formula	symmetry	case	theory	remark	calculated band gap [eV]	measured
CuBr	Pnma	-	HSE06+D3	-	2.37	CuBr (cubic, F-43m): band gap 2.94 eV (300 K, direct)
Ag1 Ba2 Hf1 Li1 O8 Sc2 Sr2 Te2	I-4m2	-	hybrid DFT (HSE06)	-	2.96	-
Mg6B14O26(SO4)	R3	-	hybrid DFT (HSE06)	-	5.64	-
La23 O48 Tc1	Pm	-	hybrid DFT (HSE06)	-	2.50	-
BaSiBO4F	Cc	-	DFT (r2SCAN)	-	6.58	-
Mg6 N16 Ti9	R-3m	-	hybrid DFT (HSE06)	-	1.08	-
Ba3 S7 Zr2	C2	-	hybrid DFT (HSE06)	-	1.51	Ba3 S7 Zr2 (P42/mnm): band gap 1.28 eV (single crystal, 295 K, photoluminescence peak)
Ca2 Sn3 Sr1 Te6	P-3m1	-	HSE06+D3	-	1.47	-
Be8 Ga1 Te12 Zn3	P1	-	r²SCANh	-	1.02	-
Ga1 Rb1 Se2	C2/c	-	hybrid DFT (HSE06)	-	2.84	-
H6 Li2 Sn1	P42/mnm	-	DFT (r2SCAN)	-	2.24	-
Cs4 Mg1 S3	P-1	-	DD-RSH-CAM with spin-orbit coupling	-	4.49	-
Nb1 O4 Tm1	C2/c	-	hybrid DFT (HSE06)	4f levels left out	5.21	-
K1 Si1	I41/acd	-	r²SCAN+rVV10	-	1.53	-
Ag16 Bi1 O48 Ta15	R-3	-	r²SCANh	-	2.72	-
CsTiS2	Immm	no spin	DFT (r2SCAN)	-	0.00	-
K2 Pd1 S1	Cmcm	-	hybrid DFT (HSE06)	-	1.22	-
Al1 Ge1 Na1 O4	I-4	-	hybrid DFT (HSE06)	-	5.92	-
RbAl4Sb3Te2	P-4m2	-	hybrid DFT (HSE06)	-	1.68	-
La3 N1 P2	Pnma	-	hybrid DFT (HSE06)	-	0.82	-
Cr1 O4 Ta1	I41md	-	PBE0	-	4.81	Cr1 O4 Ta1 (alloy, P42/mnm): band gap 2.82 eV (UV-vis diffuse reflectance)
soda niter (NaNO3)	-	-	hybrid DFT (HSE06)	-	5.18	-
Cu1 Ga1 La2 O6	R-3	-	hybrid DFT (HSE06)	-	2.07	-
Gd1 O24 Sc14 Ti1	P1	-	DFT (r2SCAN)	-	0.71	-
Pt2Si	I4/mmm	-	DFT (r2SCAN)	-	0.00	-
Au1 F32 Pa4 Tl11	P1	-	PBE0	-	4.77	-
NdYb2Ag2	P4/mbm	-	DFT (r2SCAN)	4f levels left out	0.00	-
Al1 Cl2 H2 In3 N4	P21/m	-	HSE06+D3	-	1.71	-
Mg6 O30 Rh1 Sb1 Sn10	Cm	-	hybrid DFT (HSE06)	-	2.41	-
Na2Zn2Al7P9	P3m1	-	hybrid DFT (HSE06)	-	1.26	-
In1 O56 P16 Tl31	P3	-	hybrid DFT (HSE06)	-	2.79	-
Ge1 Mg2 N4 Si1	Pc	-	hybrid DFT (HSE06)	-	4.93	-